SrMgPF [#129] by r²SCAN+rVV10 → elastic constant C33 81.87 GPa, elastic constant C44 32.35 GPa, Poisson's ratio (Hill average) 0.248, longitudinal speed of sound in a polycrystal 5.571 km/s, transverse speed of sound in a polycrystal 3.226 km/s, elastic Debye temperature 395.6 K
Cd3Hg2S3Te2 [#119] by Stillinger-Weber (force field) → shear modulus (Hill average) 23.54 GPa, Young's modulus (Hill average) 61.35 GPa, elastic constant C11 78.15 GPa, elastic constant C12 31.93 GPa, elastic constant C13 41.73 GPa, elastic constant C33 81.45 GPa
Mg2HgSe2Te [#36] by PBE0 → calculated smallest direct gap 2.839 eV
Sn4Ge4SeSTe6 [#2], (001) plane strained biaxially by +2.4% by rSCAN → calculated band gap 0.20 eV
Xe [#225] by HSE06+D3 → density 3.030 g/cm³, mean distance to the nearest neighbour 4.669 Å, lattice constant a 6.603 Å, shortest distance from Xe to another atom 4.669 Å; vs experiment: a = 6.25 Å (solid, 88 K); Xe (fcc, Fm-3m): density 3.77 g/cm³
CoPt7 [#139], (001) plane strained biaxially by +1.6% by PBEsol → calculated band gap 0.00 eV
Ge4SPoTe2 [#42] by PET-MAD-S 1.6 (machine-learned potential) → volume 27.3 Å³/atom
Hf2TiO5 [#36], external pressure of 2 GPa by PBEsol (remark: doubtful: the cell's symmetry or starting geometry may have kept it from a lower structure) → net magnetic moment 0.25 μB/atom
Co2Ag3Ni3 [#38] by MACE-MPA-0 (machine-learned potential) → shear modulus (Hill average) 48.94 GPa, Young's modulus (Hill average) 130.9 GPa, Poisson's ratio (Hill average) 0.337, longitudinal speed of sound in a polycrystal 4.605 km/s, transverse speed of sound in a polycrystal 2.283 km/s, elastic Debye temperature 319.2 K
C4H4N8O2 [#14], external pressure of 1.5 GPa by PET-OMAD-S+D3(BJ) (machine-learned potential) (remark: without LO-TO splitting) → highest zone-center phonon frequency 3197 cm-1
Au2GaPb2 [Cmc21], -2.25% uniaxial strain along [100] by r2SCAN → lattice constant a 4.223 Å, lattice constant b 13.70 Å, lattice constant c 8.912 Å, density 11.31 g/cm³, mean distance to the nearest neighbour 2.701 Å, shortest distance from Ga to its first shell of neighbours 2.574 Å
AsTe2 [#12] by HSE06+D3 → density 5.958 g/cm³, mean distance to the nearest neighbour 2.654 Å, lattice constant a 17.19 Å, lattice constant b 4.104 Å, lattice constant c 13.08 Å, β of the conventional cell 127.1 °
NbVRu3Si2 [#160], (0001) plane strained biaxially by +2% by r2SCAN (remark: doubtful) → energy relative to the unstrained cell 14.98 meV/atom
CuCoP2O7 [#5], external pressure of 16 GPa by LDA (remark: doubtful: the run may have ended in a false, metastable or unconverged electronic or spin state) → largest spin moment on one atom 2.603 μB
C6H2Br2N2O [#19], external pressure of 2 GPa by rVV10 → volume 12.5 Å³/atom; vs experiment: C6H2Br2N2O (P212121) at ambient pressure: volume 13.87 Å³/atom (200 K, diffraction)
C28H22O2S4 [P21/c] by HSE06+D3(BJ) (remark: doubtful: the cell isn't fully relaxed) → volume 10.7 Å³/atom; vs experiment: volume 10.96 Å³/atom (173 K, diffraction)